| Formula | Symmetry | System | experiment | Method | Result |
|---|---|---|---|---|---|
| YLuO3 | P3m1, No. 156 | - | - | DFT (r2SCAN) | calculated smallest direct gap 5.096 eV |
| demicheleite-(Cl) (BiSCl) | - | at 3 GPa | - | PBE+D3 | hole mass (harmonic mean over directions) 0.567 m_e |
| Ga3PAs2 | P3m1, No. 156 | +0.75% (0001) biaxial strain | - | optB86b-vdW | calculated band gap 0.39 eV |
| Fe3Co3AsP2 | Pm | - | - | MACE-MPA-0 (machine-learned potential) | shear modulus (Hill average) 83.63 GPa; Young's modulus (Hill average) 218.4 GPa |
| cubic CsCaBr3 | - | - | - | DFT (PBE) | calculated band gap 4.39 eV |
| MnP-type MoAs | - | - | - | PET-OMat-S (machine-learned potential) | formation energy -0.24 eV/atom |
| NaAg2PS4 | I-42m, No. 121 | - | - | RPBE | mean electron effective mass 0.30 m_e |
| In5GaP6 | Pm, No. 6 | - | - | PET-OMat-S (machine-learned potential) | shear modulus (Hill average) 32.59 GPa; Young's modulus (Hill average) 82.91 GPa |
| In2GaN3 | P3m1, No. 156 | - | - | PBE+D3 | formation energy -0.11 eV/atom |
| Hf3ZrO8 | Pmm2, No. 25 | +2% [010] uniaxial strain | - | SevenNet-l3i5 (machine-learned potential) | energy relative to the unstrained cell 2.726 meV/atom; uniaxial stress, positive in tension 3.830 GPa |
| CO2 | Fd-3m, No. 227 | - | CO2 (Pa-3): volume 14.82 Å³/atom (150 K, diffraction) | DFT (PBE) | volume 10.7 Å³/atom |
| GaAl2As3 | P3m1, No. 156 | in the GaAl2P3 lattice | - | HSE06@PBE | calculated smallest direct gap 2.648 eV |
| YSc2N3 | C2/m, No. 12 | -1.5% [010] uniaxial strain | - | DFT (LDA) | longest distance from Sc to its first shell of neighbours 2.295 Å; mean transverse strain 0.314 % |
| RbCoF4 | Amm2, No. 38 | - | - | PBE+U | volume 16.5 Å³/atom |
| CdSc2O4 | Fd-3m, No. 227 | - | - | DFT (PBE) | shear modulus (Hill average) 56.11 GPa; Young's modulus (Hill average) 148.5 GPa; elastic constant C11 189.8 GPa; elastic constant C12 115.0 GPa; elastic constant C44 73.69 GPa |
| WCO | C2/m, No. 12 | - | - | optB88-vdW | density of states within about 0.2 eV of the Fermi level 0.372 states/eV per atom |